Simulation summary

## LiAg2NbSe4 (space group P-42m), neutral Nb vacancy, 32-atom cell
HSE06 results
computed largest energy gap near the Fermi level: 0.915 eV
computed HOMO-LUMO gap: 0.420 eV
total spin moment per cell: 1 μB
largest atomic spin magnetic moment: 0.122 μB

## Tl$_{2}$SeI$_{4}$ (space group I4/mmm), V$_{\mathrm{Tl}}$ (q = 0) defect, 28-atom cell
HSE12s results
computed largest energy gap near the Fermi level: 1.859 eV
total spin moment per cell: 1 μB
largest atomic spin magnetic moment: 0.067 μB

## MgPbSe$_{2}$ (space group P$\bar{1}$), F$_{\mathrm{i}}$ (q = 0) defect, 32-atom cell
LDA results
computed largest energy gap near the Fermi level: 0.857 eV
computed HOMO-LUMO gap: 0.000 eV

## SrSc2Te4 (space group P21/m), Y substituting for Sr, 1 in 4
HSE06 results
computed largest energy gap near the Fermi level: 0.573 eV
computed HOMO-LUMO gap: 0.000 eV

## monoclinic Ag$_{2}$CO$_{3}$, Ni$_{\mathrm{C}}$ defect, 1 in 6
HSE06 results
remark: doubtful
computed largest energy gap near the Fermi level: 1.008 eV
total spin moment per cell: 4 μB
observed: Ag2CO3 (P21/m): optical gap 2.36 eV (from a Tauc plot for an indirect gap, at an unstated temperature, by diffuse reflectance, on a powder)

## BaZnCl$_{4}$ (space group Pbcn), V$_{\mathrm{Cl}}$ (q = 0) defect (site 1 of 2), 24-atom cell
HSE06 results
computed largest energy gap near the Fermi level: 3.070 eV
computed HOMO-LUMO gap: 1.600 eV
total spin moment per cell: 1 μB
largest atomic spin magnetic moment: 0.225 μB

## GaSe (space group P$\bar{6}$m2)
vdW-DF results
computed largest energy gap near the Fermi level: 1.042 eV
computed HOMO-LUMO gap: 1.042 eV
observed: band gap 2.03 eV (300 K, quoted from Bube 1960)

## TiMoSTe$_{3}$ (space group P3m1), Ta$_{\mathrm{Ti}}$ defect, 1 in 4
r²SCAN50 results
remark: doubtful
computed largest energy gap near the Fermi level: 0.279 eV
computed HOMO-LUMO gap: 0.000 eV
total spin moment per cell: 0.500 μB
largest atomic spin magnetic moment: 1.705 μB

## In4P3Sb (space group P1)
HSE06 results
computed largest energy gap near the Fermi level: 0.323 eV
computed HOMO-LUMO gap: 0.323 eV

## CaGeO$_{3}$ perovskite (space group Pnma)
B1WC results
computed largest energy gap near the Fermi level: 3.726 eV
computed HOMO-LUMO gap: 3.726 eV

## RbNa$_{2}$Au$_{3}$Bi$_{2}$ (space group R$\bar{3}$m), Cs$_{\mathrm{Rb}}$ defect, 1 in 4
HSE06 results
computed largest energy gap near the Fermi level: 0.468 eV
computed HOMO-LUMO gap: 0.468 eV

## Fr$_{2}$HCl (space group R$\bar{3}$m), V$_{\mathrm{Fr}}$ (q = 0) defect, 28-atom cell
HSE06 results
computed largest energy gap near the Fermi level: 3.628 eV
computed HOMO-LUMO gap: 0.000 eV
total spin moment per cell: 1 μB
largest atomic spin magnetic moment: 0.255 μB

## wurtzite-derived ZnSiN$_{2}$
DSH results
computed largest energy gap near the Fermi level: 5.511 eV
computed HOMO-LUMO gap: 5.511 eV

## Ba$_{4}$SrAu$_{2}$O$_{8}$ (space group I4/mmm), Na$_{\mathrm{Ba}}$ defect, 1 in 12
r2SCAN results
computed largest energy gap near the Fermi level: 1.749 eV
computed HOMO-LUMO gap: 0.000 eV

## HfGeSi$_{2}$O$_{8}$ (space group Cmm2), S$_{\mathrm{O}}$ defect (next to 1 Ge, 1 Hf and 1 Si), 1 in 16
evGW@r²SCAN results
computed largest energy gap near the Fermi level: 5.684 eV
computed HOMO-LUMO gap: 5.684 eV

## MnRh$_{2}$S$_{4}$ (space group I4$_{1}$/amd), Al$_{\mathrm{Rh}}$ defect, 1 in 8
HSE06 results
computed largest energy gap near the Fermi level: 1.948 eV
computed HOMO-LUMO gap: 1.948 eV
total spin moment per cell: 0.000 μB
largest atomic spin magnetic moment: 4.417 μB

## BaZn$_{2}$Si$_{2}$O$_{7}$ (space group Cmcm), Hg$_{\mathrm{Zn}}$ defect, 12.5% Hg
DD-r²SCANH results
computed largest energy gap near the Fermi level: 6.526 eV
computed HOMO-LUMO gap: 6.526 eV

## NaSrLaF6 (space group P3), O substituting for F (next to 8 F, 1 La, 1 Na and 2 Sr), 8.33% O
GW (G0W0 from HSE06) results
remark: doubtful
computed largest energy gap near the Fermi level: 6.096 eV

## ScAgTl2F6 (space group I4/m)
HSE06 results
computed largest energy gap near the Fermi level: 4.572 eV
computed HOMO-LUMO gap: 4.572 eV

## Rb$_{2}$SnZn$_{2}$Te$_{4}$ (space group P$\bar{1}$), V$_{\mathrm{Rb}}$ (q = 0) defect, 27-atom cell
rev-vdW-DF2 results
computed largest energy gap near the Fermi level: 0.407 eV
computed HOMO-LUMO gap: 0.000 eV

## K$_{4}$BeP$_{2}$ (space group R$\bar{3}$m)
HSE06 results
computed largest energy gap near the Fermi level: 1.809 eV
computed HOMO-LUMO gap: 1.809 eV

## CaP (space group P$\bar{6}$2m)
M08-HX results
computed largest energy gap near the Fermi level: 2.993 eV
computed HOMO-LUMO gap: 2.993 eV

## Tl$_{4}$SiS$_{4}$ (space group Cc), Hg$_{\mathrm{Tl}}$ defect (site 1 of 4), 1 in 16
HSE06 results
computed largest energy gap near the Fermi level: 1.062 eV
computed HOMO-LUMO gap: 0.617 eV
total spin moment per cell: 1 μB
largest atomic spin magnetic moment: 0.214 μB
observed: undoped Tl4SiS4 (phase not stated): band gap 2.2 eV

## Cd$_{5}$B$_{3}$O$_{9}$F (space group Cm), V$_{\mathrm{B}}$ (q = 0) defect (site 2 of 2), 36-atom cell
r²SCAN0 results
remark: doubtful
computed largest energy gap near the Fermi level: 3.467 eV